| compound | space group | system | functional | remark | result | experimental value |
|---|---|---|---|---|---|---|
| Zr2Se3S3 | - | sheet, +2% biaxial strain in its plane | DFT (PBE) | doubtful | valence band maximum below the vacuum level 5.35 eV | - |
| monoclinic trinickel tetraselenide | - | ε_biax = +4.5% in the (010) plane | DFT (PBE) | - | V/N 17.7 Å^3/atom | unstrained Ni3Se4 (C2/m): volume 16.79 Å³/atom (diffraction) |
| BaY2MnO5 | Immm | +1.6% uniaxial strain along [100] | DFT (PBEsol) | - | V/N 13.8 Å^3/atom | - |
| L12 Zn3Nb | Pm-3m, #221 | - | DFT (PBE) | - | V/N 15.2 Å^3/atom | volume 15.22 Å³/atom (diffraction) |
| 4H-SnSe2 | P63mc | - | DFT-LDA | - | modulus of rigidity (Hill average) 22.10 GPa; E_VRH 55.64 GPa; single-crystal elastic constant C11 113.7 GPa; single-crystal elastic constant C12 33.54 GPa; single-crystal elastic constant C13 21.20 GPa; single-crystal elastic constant C33 33.31 GPa | - |
| LaVO3 | Pnma | spins alternating (110) planes | DFT (PBE) | - | V/N 12.1 Å^3/atom | LaVO3 (Pnma): volume 12.11 Å³/atom (diffraction) |
| HfTiSi2 | Pmc21 | -3% uniaxial strain along [010] | DFT (PBEsol) | - | V/N 15.5 Å^3/atom | - |
| B2 MgAu | - | +1.2% uniaxial strain parallel to [001] | DFT (PBEsol) | - | electronic DOS in a window of about ±0.2 eV centered on the Fermi energy 0.290 states/eV per atom; ⟨vF⟩ 13.36 10⁵ m/s | - |
| wurtzite gallium nitride | P63mc, #186 | external pressure of 12 GPa | GFN1-xTB (tight binding) | - | V/N 11.7 Å^3/atom | GaN (P63mc) at ambient pressure: volume 11.52 Å³/atom (diffraction) |
| SnRb2As2 | Ibam, #72 | lattice fixed to that of Cs2SnAs2 | SCAN | - | average electron effective mass 0.18 mₑ | - |
| Ca2H3AsO6 | P-62m, #189 | - | DFT (PBEsol) | - | average electron effective mass 0.42 mₑ | - |
| Fe3MgSe4 | P-4m2, #115 | ferromagnetic (110) planes stacked antiferromagnetically | rev-vdW-DF2 | - | calculated electronic band gap 0.00 eV | - |
| potassium hexachlorostannate (K2SnCl6) | Fm-3m, #225 | external pressure of 1 GPa | HSEsol | - | calculated minimum direct band gap 3.516 eV | - |
| Cr2CaGe2O8 | P-3c1, #165 | - | PBE+U | - | total magnetic moment per atom 0.00 Bohr magnetons per atom | - |
| Bi2PrO4Br | P4/mmm, #123 | - | r2SCAN meta-GGA | - | total magnetic moment per atom 0.24 Bohr magnetons per atom | - |
| AlMgCuAs2 | Pmmm, #47 | - | DFT-LDA | - | V/N 21.2 Å^3/atom | - |